Computed values

crystal, symmetry, case, expt., method, remark, result
CuPt-ordered Ga₀.₅Al₀.₅As, R3m, -, -, r2SCAN+rVV10, no self-trapped carrier was found, self-trapping energy of the hole polaron 0.00 eV
Na₆O₉S₂, Fm3̄m, -, -, G0W0 with the Bethe-Salpeter equation (from r2SCAN), -, calculated optical gap E_opt from G_0W_0 plus the Bethe-Salpeter equation 5.17 eV; lowest zero-momentum exciton energy E_X (G0W0/BSE) 5.20 eV; calculated exciton binding energy E_b accounted for in the optical band gap 1.30 eV
V3PdCu, P4/nmm, (001) surface, -, r2SCAN, -, non-dissociative H₂O adsorption energy with the r2SCAN functional -0.56 eV
LiPd7, Fm-3m, (110) surface, -, r2SCAN, -, surface energy 1.72 J m-2
Hf₂N₂Sc, Immm, -, -, r2SCAN, -, shear modulus of elasticity 113 GPa; E-modulus 281 GPa
Al₁₈Co₈MgMn₉, C2/m, -, -, r2SCAN, -, maximum on-site magnetic moment 3.07 μ_B; μ_0M_s 0.59 T; abs(P(E_F)) 21 %; min(E_non-FM) − E_FM 33 meV per magnetic atom
AsS₂, C2, -, -, "the RPA on parting layers (on PBEsol's orbitals, with optB86b-vdW's spacing and relaxation)", -, RPA interlayer binding energy 17.2 meV/Å^2
Li₁₆O₄₈SbTa₁₅, Cm, -, -, r2SCANh, -, calculated band gap 3.98 eV
Bi3InO6, R-3, (21-34) surface, -, band alignment in G0W0 (on r2SCAN's bands), -, G0W0 ionization potential of the most stable surface 5.94 eV; EA (G0W0) 2.36 eV
GeLi₂OS₂, Cmc2₁, -, -, r2SCAN, -, shear modulus of elasticity 20 GPa; E-modulus 51 GPa
CdGa₄Sb₄Te, R3m, -, -, "the study of doping limits (r2SCAN, against HSE06's band edges)", -, n-type doping limit below the CBM -0.262 eV; p-type Fermi-level pinning energy above the valence-band maximum -0.27 eV
Ca₃Ge₄La₃, Amm2, -, -, r2SCAN, -, bulk modulus 53 GPa
IrZr₂, I4/mcm, -, -, r2SCAN+rVV10, with spin-orbit coupling, energy relative to competing phases 32 meV per atom
HfTe3, Cmcm, -, -, r2SCAN+rVV10, -, average volume per atom 28.1 Å^3/atom
AlSe₃Si, P3̄1m, -, -, r2SCAN, -, ion-clamped dielectric constant (r²SCAN) 6.91
Li2SrGeTe4, I-42m, -, -, r2SCAN+rVV10, -, shear modulus of elasticity 15 GPa; E-modulus 38 GPa
CaGa₂O₄, Pna2₁, titanium substitutional on calcium, -, the study of a defect in HSE06 (with r2SCAN's lattice and size correction), -, ionisation energy of the defect's deepest level with respect to the nearer band edge (HSE06) 2.37 eV
Ni₆ScZn₆ (010) surface, Immm, without spin polarization, -, r2SCAN, -, surface energy 1.52 J m-2
In₂O₆Sr₃ (100) surface, I4/mmm, -, -, r2SCAN, -, surface energy 0.86 J m-2
BeP₂Sr₂ (130) surface, Cmc2₁, -, -, r2SCAN, -, E_vac − E_VBM 3.31 eV
Ho₂PbPd₂, P4/mbm, -, volume = 21.76 Å³/atom (diffraction), r2SCAN, -, average volume per atom 21.9 Å^3/atom
NTaZr, P4/nmm, -, -, r2SCAN, -, specific surface energy of the easiest face in its most favourable termination 1.48 J m-2; work function Φ for the most stable facet and termination 1.97 eV
HgSe₃Zn₂, Cc, arsenic substitutional on selenium, -, "r2SCAN+rVV10, against HSE06's band edges", -, donor CTL below the CB minimum 1.26 eV; acceptor CTL w.r.t. VBM 0.37 eV; distance of the deepest charge transition level from the closer band edge 0.37 eV
AlO₆Ta₂, P4₂/mnm, -, -, r2SCAN+rVV10, -, bulk modulus 263 GPa
BaP₂Pd₄, Cmmm, -, -, r2SCAN, -, average volume per atom 19.2 Å^3/atom
O₆Sc₃Y, Ia3̄, -, -, PBEsol, -, crystallographic density D_x 4.27 g/cm³; energy relative to competing phases 31 meV per atom
La2NHCl2, Ibam, Pd on La's site, -, "the study of a defect (r2SCAN, against HSE06's band edges)", -, "E_form (mid-gap Fermi level, growth conditions favoring the defect) 3.90 eV"
BaCoLa₂O₅, P4/mbm, -, -, r2SCAN, -, magnetic moment 0.11 Bohr magnetons per atom
La₂NiP, Cmcm, -, -, r2SCAN, -, average surface energy γ_avg of the Wulff particle 0.72 J m-2; flatness of the equilibrium crystal shape 1.206; elongation of the Wulff polyhedron 1.02; E_f of a 5 nm nanoparticle -0.836 eV atom⁻¹
AsBi₃S₃, P2₁/m, -, -, r2SCAN, -, formation energy from the elements -0.26 eV atom⁻¹
AgF₅InLi, C2/c, -, -, r2SCAN+rVV10, -, magnetic moment 0.00 Bohr magnetons per atom
SSb₂Te₂, R3̄m, -, -, r2SCAN+rVV10, -, formation energy from the elements -0.19 eV atom⁻¹